| crystal | symmetry | case | expt. | method | remark | result |
|---|---|---|---|---|---|---|
| CuAgN2O4 | No. 8 | - | - | DFT (PBE) | doubtful | unit-cell edge length a 7.902 Å; b-axis lattice constant 4.454 Å |
| intermetallic Fe3Co5 | No. 38 | - | - | MEAM (force field) | - | G_VRH 76.00 GPa; E_Hill 202.9 GPa |
| Gd2Fe15Al2 | R-3m | - | - | PBE+U | - | magnetic moment 0.74 μ_B/atom |
| cubic CaTiO3 | Pm-3m | - | CaTiO3 (Pnma): shear modulus 106 GPa (ultrasonic interferometry) | PW91 | - | G_VRH 111.4 GPa; E_Hill 278.5 GPa; elastic modulus C11 349.5 GPa; elastic modulus C12 103.5 GPa; elastic modulus C44 104.3 GPa |
| Al2AsSb | No. 156 | - | - | PET-OMat-S (machine-learned potential) | without LO-TO splitting | highest-frequency Γ mode without LO–TO splitting 357 cm⁻¹ |
| intermetallic Ni2Ag3Cu2Ga | No. 47 | -2% (001) biaxial strain | - | DFT (PBE) | - | calculated E_gap 0.00 eV |
| Na5Cl3Br2 | No. 71 | - | - | PBE+rVV10L+U | - | average electron effective mass 0.36 m_e |
| CdPSe3 | No. 148 | +2% (0001) biaxial strain | - | HSE06@PBE | - | calculated E_g^dir 2.140 eV |